Calculated properties

According to r2SCAN meta-GGA, Hf6BaN9 [P2/m] (remark: the magnetic order is undecided) has a net magnetic moment μ of 0.03 μB/atom. According to r2SCAN meta-GGA, Nb3SnO6 [P63] has an enthalpy of formation of -2.32 eV atom⁻¹. According to the study of a defect in DD-RSH-CAM (with r2SCAN's lattice and size correction), a H interstitial (H_i) in ZnMgTeSe [P3m1] has a depth of the defect donor level below the conduction band edge (DD-RSH-CAM functional) of 1.68 eV, a defect acceptor level above the VBM (DD-RSH-CAM) of 1.10 eV, a depth of the deepest CTL from the closest band edge (DD-RSH-CAM functional) of 1.10 eV and a formation energy of interstitial H⁺ with the Fermi level at the valence band maximum (DD-RSH-CAM, H2 gas reference) of 0.95 eV. According to HSE06 hybrid DFT, CdHg2MgS4 [I-42m] has a theoretical smallest valence-to-conduction band separation at the same k-point of 1.73 eV. At the r2SCAN+rVV10 level, Mo10Nb4P7S14 [P-6] shows a ρ of 5.57 g/cm³, a ΔE vs. competing phases of 26 meV atom⁻¹, a cohesive energy per atom of 5.39 eV atom⁻¹ and a DOS at EF of 0.24 per eV per atom. According to r2SCAN meta-GGA, Sc3N2S [P63/mmc] has a volume of 13.3 Å3/atom. At the r2SCAN+rVV10 level, a (011)-oriented surface of IrNi3Ge4 [Pm] (nonmagnetic calculation) shows a surface energy γ of 1.69 J m-2. At the r2SCAN with the RPA's correction level, the neutral O vacancy (V_O) in GaAcO3 [Pm-3m] shows a formation energy of a neutral vacancy of the highest-electronegativity element, including the random phase approximation correction of 5.78 eV. According to r2SCAN meta-GGA, Zr2MgN3 [I4/mmm] has a volume of 11.6 Å3/atom. At the r2SCAN meta-GGA level, C15 W2Hf [Fd-3m] shows a net magnetic moment μ of 0.00 μB/atom. At the r2SCAN meta-GGA level, GdGe39SbTe8Se31 [P1] shows a theoretical VBM–CBM gap of 0.88 eV. According to r2SCAN meta-GGA, Al2CdCsP3 [Ama2] has a volume of 24.4 Å3/atom. At the revTPSS level, In8Ge7O24(CO4) [P1] shows an enthalpy of formation of -1.57 eV atom⁻¹. According to r2SCAN meta-GGA, ZnCo4Fe3 [R-3m] has a net magnetic moment μ of 1.83 μB/atom. At the BEEF-vdW, on RPBE's structures level, a (001)-oriented surface of Nb8O9N7 [Pmm2] (slab: large) shows a BEEF-vdW-computed energy of adsorption for CO of -0.21 eV. At the HSE06 hybrid DFT level, ZnSiO3 [Cmme] shows a volume of 14.0 Å3/atom. Measurements on ZnSiO3 (C2/c) find a volume of 11.05 Å³/atom (diffraction). At the r2SCAN meta-GGA level, GeO2 [I4/m] shows a theoretical VBM–CBM gap of 3.80 eV. Experiment gives GeO2 (rutile, P42/mnm) a band gap of 4.68 eV (10 K, optical absorption). According to r2SCAN+rVV10, a (211)-oriented surface of Sn2Al3Ru8V3 [Pm-3m] has a vacuum work function of 4.52 eV. At the r2SCAN+rVV10 level, SnIn4Se2S6 [Pmma] shows an incompressibility of 49 GPa. According to r2SCAN meta-GGA, V4Sn3O16 [P-1] has an enthalpy of formation of -2.19 eV atom⁻¹. At the r2SCAN meta-GGA level, ZnIn2GeN4 [Pna21] shows a volume of 13.4 Å3/atom. At the r2SCAN meta-GGA level, Mg2ZnO3 [I4/mmm] shows a volume of 9.4 Å3/atom. According to r2SCAN meta-GGA, a (0001)-oriented surface of Pb2Ti2N [P-3m1] has a surface energy γ of 0.08 J m-2. According to DD-r2SCANH with spin-orbit coupling, PbSiO4 [I41/amd] has a DD-r2SCANH minimum direct gap minus fundamental gap of 0.00 eV.